Calculated properties

Formula, Symmetry, Case, Method, Remark, Result, measured
LaPdGa2Si, I4mm, -, TM, -, DOS within ~0.2 eV of E_F 0.332 states/eV per atom, -
rhombohedral O9Sc4Sr3, "R-3m, No. 166", -, DFT (PBEsol), -, ΔE_f -3.31 eV per atom, -
tetragonal Mo2N3Zr, "P4/nmm, No. 129", -, DFT (PBEsol), without LO-TO splitting, highest optical phonon frequency at Γ 607 cm-1, -
CaAl2Si2O8, P-3, -, DFT (r2SCAN), -, V/N 12.8 Å³ per atom, CaAl2Si2O8 (P-1): volume 12.86 Å³/atom (diffraction)
trigonal Se6Sn2Ti, "P-31m, No. 162", -, r2SCAN+D3(BJ), -, theoretical bandgap energy 0.00 eV, -
A15 AsV3, "Pm-3n, No. 223", -, MS1, -, V/N 13.0 Å³ per atom, -
trigonal In3Pd2, "P-3m1, No. 164", -1% uniaxial strain along [11-20], DFT (r2SCAN), -, V/N 19.9 Å³ per atom, -
tetragonal AsBaMn2Sb, "I4mm, No. 107", -, DFT (PBEsol), not the ground state; without LO-TO splitting, highest optical phonon frequency at Γ 278 cm-1, -
rhombohedral F2HK, "R-3m, No. 166", -, DFT (LDA), -, theoretical direct band gap 6.570 eV, -
tetragonal CaMg2Pt2, "I4/mmm, No. 139", -, MACE-MPA-0 (machine-learned potential), -, V/N 20.9 Å³ per atom, -
Ta2Nb5, R-3m, -, DFT (r2SCAN), without LO-TO splitting, highest optical phonon frequency at Γ 201 cm-1, -
tetragonal Cl2O2Sr2Zn, "I4/mmm, No. 139", -, HISS, -, theoretical bandgap energy 4.21 eV, "band gap 3.66 eV (powder, 295 K, diffuse reflectance)"
hexagonal CaGePt, "P6_3/mmc, No. 194", -, DFT (r2SCAN), -, DOS within ~0.2 eV of E_F 0.527 states/eV per atom; direction-averaged Drude plasma frequency 5.675 eV; intraband plasma energy for polarisation parallel to the basal plane 6.157 eV; c-axis Drude plasma frequency 4.561 eV; direction-averaged ρλ 11.62 10⁻¹⁶ Ω m²; product of resistivity and electron mean free path in the ab plane 10.56 10⁻¹⁶ Ω m², -
orthorhombic AlGaNSb, "Pmc2_1, No. 26", -, hybrid DFT (HSE06), -, incompressibility 93 GPa, -
tetragonal Ag2CdZn, "I-4m2, No. 119", -, DFT (PBEsol), -, C44 43.17 GPa; direction-averaged Drude plasma frequency 8.281 eV; intraband plasma energy for polarisation parallel to the basal plane 8.886 eV; c-axis Drude plasma frequency 6.916 eV; direction-averaged ρλ 9.994 10⁻¹⁶ Ω m²; product of resistivity and electron mean free path in the ab plane 8.901 10⁻¹⁶ Ω m², -
tetragonal C2Mn2Sr, "I4/mmm, No. 139", -, DFT (r2SCAN), -, cell length a 3.477 Å; unit-cell edge length c 11.12 Å; density ρ 5.471 g/cm3; mean nearest-neighbour distance 2.201 Å, -